Computed values

La3NiGa5 (P-62m, no. 189) was studied in r²SCAN, where its density equals 6.873 g/cm³, its average nearest-neighbor distance equals 2.813 Å, its cell length a equals 7.207 Å, its cell parameter along the c axis equals 4.426 Å and its average nearest-neighbor distance at the 9-coordinate Ni site equals 2.785 Å. SrMg2Pd (Cmcm, no. 63) was studied in r²SCAN, where its density equals 3.974 g/cm³, its average nearest-neighbor distance equals 2.872 Å, its cell length a equals 4.427 Å, its lattice parameter b equals 11.31 Å, its cell parameter along the c axis equals 8.100 Å and its average nearest-neighbor distance at the 9-coordinate Pd site equals 2.946 Å. Experiment gives SrMg2Pd (Cmcm) a = 4.364 Å (single crystal, single-crystal X-ray diffraction, on the paper's own axes). CrBiTe2 (R-3m) was studied in r²SCAN, where its density equals 7.128 g/cm³, its average nearest-neighbor distance equals 2.808 Å, its cell length a equals 3.866 Å, its cell parameter along the c axis equals 27.87 Å and its average nearest-neighbor distance at the 3-coordinate Te site equals 2.704 Å. Within GGA-PBEsol, rutile-type RuO2 is found to have a density of 7.160 g/cm³, an average nearest-neighbor distance of 1.934 Å, a cell length a of 4.466 Å, a cell parameter along the c axis of 3.094 Å and an average nearest-neighbor distance at the 6-coordinate Ru site of 1.960 Å. When it is measured, the density is 6.97 g/cm³ (rutile) and a = 4.49, c = 3.106 Å. Within r²SCAN, CuAg3Au3In5 (P3m1, no. 156) is found to have a density of 9.907 g/cm³, an average nearest-neighbor distance of 2.818 Å and an average nearest-neighbor distance at the 15-coordinate Cu site of 3.213 Å. Within HSE, RbHgTlCl6 (P312, no. 149) is found to have a density of 3.894 g/cm³, an average nearest-neighbor distance of 2.694 Å, a cell length a of 6.893 Å, a cell parameter along the c axis of 7.286 Å and an average nearest-neighbor distance at the 6-coordinate Rb site of 3.345 Å. Within r²SCAN, Sn3C2Si3 (P3m1, no. 156) is found to have a density of 5.222 g/cm³, an average nearest-neighbor distance of 2.147 Å, a cell length a of 3.115 Å, a cell parameter along the c axis of 17.58 Å and an average nearest-neighbor distance at the 4-coordinate C site of 1.939 Å. Within r²SCAN, Ba2AuN (Cmcm, no. 63) is found to have a density of 7.357 g/cm³, an average nearest-neighbor distance of 2.856 Å, a cell length a of 3.878 Å, a lattice parameter b of 20.00 Å, a cell parameter along the c axis of 5.653 Å and a smallest separation between any gold atom and another atom of 3.300 Å. W2RuCu (P4/mmm) was studied in r²SCAN, where its density equals 15.51 g/cm³, its average nearest-neighbor distance equals 2.704 Å, its cell length a equals 3.824 Å, its cell parameter along the c axis equals 3.897 Å and its average nearest-neighbor distance at the 12-coordinate Cu site equals 2.721 Å. Ca2OF2 (P-3m1, no. 164) was studied in HSE, where its density equals 3.236 g/cm³, its average nearest-neighbor distance equals 2.304 Å, its cell length a equals 3.600 Å, its cell parameter along the c axis equals 6.134 Å and its average nearest-neighbor distance at the 6-coordinate O site equals 2.475 Å. Within r²SCAN, Hf5RhRu4 (P4/mmm) is found to have a density of 13.82 g/cm³, an average nearest-neighbor distance of 2.788 Å, a cell length a of 3.237 Å, a cell parameter along the c axis of 16.05 Å and an average nearest-neighbor distance at the 8-coordinate Ru site of 2.795 Å. Within GGA-PBEsol, Au2CdSiSe4 (I-42m, no. 121) is found to have a density of 7.111 g/cm³, an average nearest-neighbor distance of 2.427 Å, a cell length a of 5.868 Å, a cell parameter along the c axis of 11.54 Å and an average nearest-neighbor distance at the 4-coordinate Au site of 2.567 Å.